| Formula | Space group | System | Method | Result | expt. |
|---|---|---|---|---|---|
| NiMo | P2/m | - | PBE | E_form 0.05 eV per atom | - |
| hafnium tetrachloride | P2/c | -1% uniaxial strain parallel to [100] | GLLB-SC | calculated electronic band gap 6.38 eV | - |
| Li2InSb | P4/mmm | - | PET-OMat-S (machine-learned potential) | bulk elastic modulus 37 GPa | - |
| B2NAs | P-4m2 | -1.5% [001] uniaxial strain, lateral dimensions fixed | WC | strain-induced change in total energy 2.909 meV/atom; uniaxial stress σ (positive in tension) -6.662 GPa | - |
| ordered W0.5Mo0.5Se2 | P-6m2 | shear strain of +1.2% between the [1-100] and [11-20] directions | rSCAN | calculated electronic band gap 0.88 eV | W0.5Mo0.5Se2 (monolayer, P63/mmc): optical gap = 1.65 eV (monolayer, 12 K, photoluminescence) |
| ordered Ba0.5Ca0.5HfO3 | Fm-3m | - | PBEsol | V/N 13.9 Å³ per atom | - |
| PdNiTe2Se2 | P2/m | - | PET-OMat-S (machine-learned potential) | Hill-averaged shear modulus GH 20.41 GPa; Hill-averaged Young's modulus 53.92 GPa | - |
| ordered Ba0.5Sr0.5PtO3 | P-6m2 | - | MACE-MPA-0 (machine-learned potential) | V/N 15.4 Å³ per atom | - |
| Ag2CO3 | P21/m | -2.4% uniaxial strain along [010] | HSE06@PBE | calculated electronic band gap 1.84 eV | unstrained Ag2CO3 (monoclinic, P21/m): band gap = 2.36 eV (powder, UV-vis diffuse reflectance) |
| ordered SnS1.25Se0.75 | P3m1 | - | PBE+D3(BJ) | V/N 22.7 Å³ per atom | - |
| Pb2ZrTiO6 | R3m | - | BLYP | E − E(Pmm2) 16.46 meV/atom | - |
| Sb2Hf2O7 | Fd-3m | - | PBEsol | lowest ω_opt(Γ) (< 0 if imaginary) -215.7 1/cm | - |